formula  symmetry  observed  functional  remark  result
C2H8NNaO6P2  P-1  -  r²SCAN+rVV10  -  C44 12.8 GPa; C55 12.2 GPa; C66 18.9 GPa; C14 -4.6 GPa; C15 -3.1 GPa; C16 0.4 GPa
CuF2·2H2O  C2/m, #12  -  r²SCAN+rVV10  -  C44 20.5 GPa; C55 33.0 GPa; C66 25.2 GPa; C15 19.4 GPa; C25 30.9 GPa; C35 34.4 GPa
BaHf(BO3)2  R-3c, #167  -  r²SCAN  -  C11 243 GPa; C12 78.2 GPa; C13 70.3 GPa; C33 91.2 GPa; C44 17.9 GPa; C14 -7.4 GPa
Mg2Pd3Pt3 intermetallic  Pmmm, #47  -  r²SCAN  -  C44 77.0 GPa; C55 85.8 GPa; C66 70.4 GPa
Au5InBi intermetallic  P4/mmm, #123  -  r²SCAN  -  C11 111 GPa; C12 92.9 GPa; C13 96.8 GPa; C33 130 GPa; C44 18.7 GPa; C66 20.0 GPa
PbFCl-type barium fluoride bromide  -  C11 71.3 GPa (sound velocities), C12 25 GPa (sound velocities), C13 34.3 GPa (sound velocities), C33 55.4 GPa (sound velocities), C44 20.9 GPa (sound velocities), C66 24.7 GPa (sound velocities)  r²SCAN+rVV10  -  C11 74.4 GPa; C12 27.9 GPa; C13 35.9 GPa; C33 58.0 GPa; C44 22.0 GPa; C66 27.6 GPa
nickel bismuth sulfide (Ni2BiS)  Pmma, #51  -  r²SCAN+rVV10  elastically unstable  C44 15.4 GPa; C55 -7.2 GPa; C66 41.9 GPa
Bi2Ge2O7  C2/m, #12  -  r²SCAN  elastically unstable  C46 32.2 GPa
YScZnAl intermetallic  F-43m, #216  -  r²SCAN  -  C11 104 GPa; C12 57.2 GPa; C44 74.5 GPa
Dy2GeO5  C2/c, #15  -  r²SCAN  -  C46 16.0 GPa
V2W2Mo3 intermetallic  C2/m, #12  -  r²SCAN  -  C11 397 GPa; C12 216 GPa; C13 180 GPa; C22 413 GPa; C23 173 GPa; C33 446 GPa
HfTeS  C2/m, #12  -  r²SCAN+rVV10  -  C44 42.6 GPa; C55 5.4 GPa; C66 0.2 GPa; C15 -0.1 GPa; C25 -0.3 GPa; C35 -1.8 GPa
Sc6SbSe5  C2/m, #12  -  r²SCAN  -  C11 139 GPa; C12 47.4 GPa; C13 63.8 GPa; C22 140 GPa; C23 63.4 GPa; C33 124 GPa
rhodium tin fluoride (RhSnF6)  P-1, #2  -  r²SCAN  -  C44 31.2 GPa; C55 40.9 GPa; C66 22.4 GPa; C14 16.9 GPa; C15 -6.0 GPa; C16 3.9 GPa
Fe6Ni5Ga  Immm  -  r²SCAN  -  C11 244 GPa; C12 133 GPa; C13 187 GPa; C22 270 GPa; C23 149 GPa; C33 230 GPa
LaNiCuAl5 intermetallic  Imm2, #44  -  r²SCAN  -  C11 188 GPa; C12 66.4 GPa; C13 45.0 GPa; C22 192 GPa; C23 61.2 GPa; C33 176 GPa
chromium cobalt phosphide (Cr3CoP4)  Pm, #6  -  r²SCAN  -  C11 231 GPa; C12 36.1 GPa; C13 66.8 GPa; C22 152 GPa; C23 41.4 GPa; C33 226 GPa
iron vanadium oxide (FeV2O6)  C2/c, #15  -  r²SCAN+U  -  C44 19.8 GPa; C55 30.2 GPa; C66 9.3 GPa; C15 -3.8 GPa; C25 -6.7 GPa; C35 -1.2 GPa
AgCuZnSiTe4  I-4, #82  -  r²SCAN+rVV10  -  C16 -0.3 GPa
TiCoNiIr intermetallic  Pmmm, #47  -  r²SCAN  -  C44 148 GPa; C55 173 GPa; C66 147 GPa
YAgIn2 intermetallic  I4/mmm, #139  -  r²SCAN  -  C11 118 GPa; C12 36.0 GPa; C13 52.8 GPa; C33 98.1 GPa; C44 49.5 GPa; C66 26.4 GPa
C10H24N2O4  C2/m, #12  -  r²SCAN+rVV10  elastically unstable  C44 2.6 GPa; C55 7.4 GPa; C66 -0.6 GPa; C15 -3.0 GPa; C25 -1.0 GPa; C35 0.4 GPa
CoNb3(PO4)6  P1, #1  -  r²SCAN+U  -  C45 4.6 GPa; C46 2.6 GPa; C56 5.5 GPa
rhombohedral graphite (carbon)  -  -  r²SCAN+rVV10  -  C11 1104 GPa; C12 189 GPa; C13 -4.5 GPa; C33 40.7 GPa; C44 5.0 GPa; C14 1.6 GPa
ScMgB4  Immm  -  r²SCAN  -  C44 127 GPa; C55 123 GPa; C66 225 GPa
silver magnesium indium telluride (AgMgIn2Te4)  Fmm2, #42  -  r²SCAN+rVV10  -  C44 18.6 GPa; C55 14.5 GPa; C66 10.1 GPa
palladium arsenide (Pd5As)  C2/m, #12  -  r²SCAN  -  C46 11.9 GPa
lead(II) metavanadate  C2/m, #12  -  r²SCAN+rVV10  -  C46 -9.0 GPa
Nb6RhSn intermetallic  Pm-3, #200  -  r²SCAN  -  C11 314 GPa; C12 124 GPa; C44 61.1 GPa
Ni3Mn3Te2O16  Cm, #8  -  r²SCAN+U  -  C11 223 GPa; C12 70.1 GPa; C13 82.1 GPa; C22 249 GPa; C23 78.8 GPa; C33 230 GPa
MgRhPtIn  F-43m  -  r²SCAN  elastically unstable  C11 96.3 GPa; C12 186 GPa; C44 89.7 GPa
Ca2BiSbO6  R-3, #148  -  r²SCAN  -  C15 -12.8 GPa